Simulation summary

MS2 predicts that ZnTe (space group F-43m) (at 1.5 GPa) has an average volume per atom of 27.1 Å^3/atom. As measured, ZnTe (F-43m) at ambient pressure has a volume of 28.08 Å³/atom (diffraction). MACE-MPA-0+D3(BJ) (machine-learned potential) predicts that tiemannite (HgSe) (at 2 GPa) has an average volume per atom of 28.5 Å^3/atom. In the lab, HgSe (F-43m) at ambient pressure shows a volume of 28.07 Å³/atom (diffraction). PBE gives rock-salt RbI (space group Fm-3m) an average volume per atom of 52.5 Å^3/atom. Experimentally, it has a volume of 49.47 Å³/atom (diffraction). PET-OMAD-S (machine-learned potential) predicts that B3 AlAs (-3.6% uniaxial strain along [110]) has an average volume per atom of 22.5 Å^3/atom. In the lab, unstrained AlAs (F-43m) shows a volume of 22.67 Å³/atom (diffraction). PBEsol predicts that cubic CdF$_{2}$ (at 12 GPa) has an average volume per atom of 12.0 Å^3/atom. Experimentally, CdF2 (Fm-3m) at ambient pressure has a volume of 13.03 Å³/atom (diffraction). PBE gives rock salt BaSe an average volume per atom of 36.9 Å^3/atom. Experiment gives it a volume of 35.94 Å³/atom (diffraction). PBEsol+D3(BJ)+SOC predicts that B1 CaTe (at 4 GPa) has an average volume per atom of 27.6 Å^3/atom. When CaTe (Fm-3m) at ambient pressure is measured, the volume is 31.93 Å³/atom (diffraction). r2SCAN gives Ni3In2S2 (space group R-3m) an average volume per atom of 16.1 Å^3/atom. PET-OMAD-S (machine-learned potential) predicts that LuAuGe (space group P6$_{3}$mc) (+1.5% biaxial strain in the (0001) plane) has an average volume per atom of 19.9 Å^3/atom. In the lab, unstrained LuAuGe (P63mc) shows a volume of 19.68 Å³/atom (diffraction). LDA gives V (space group Im-3m) (at 6 GPa) an average volume per atom of 12.3 Å^3/atom. Experiment gives V (Im-3m) at ambient pressure a volume of 13.89 Å³/atom (diffraction). GFN1-xTB (tight binding) predicts that SnSi$_{7}$ (space group P-43m) has an average volume per atom of 23.0 Å^3/atom. r2SCAN predicts that ZrCu$_{2}$Zn (space group Fm-3m) has an average volume per atom of 14.6 Å^3/atom. Experiment gives it a volume of 14.75 Å³/atom (diffraction). LDA gives W (space group Im-3m) an average volume per atom of 15.4 Å^3/atom. Measurements on W (Im-3m) find a volume of 15.85 Å³/atom (diffraction). PET-MAD-S 1.6 (machine-learned potential) gives marcasite-type RuAs$_{2}$ (space group Pnnm) (+2% biaxial strain in the (001) plane) an average volume per atom of 17.4 Å^3/atom. In experiments on unstrained RuAs2 (Pnnm), the volume is 16.61 Å³/atom (diffraction). PBEsol predicts that AlB$_{2}$P$_{2}$As (space group I-4m2) has an average volume per atom of 15.0 Å^3/atom. PBE gives CaGaSnH (space group P3m1) an average volume per atom of 20.8 Å^3/atom. In the lab, it shows a volume of 20.68 Å³/atom (diffraction).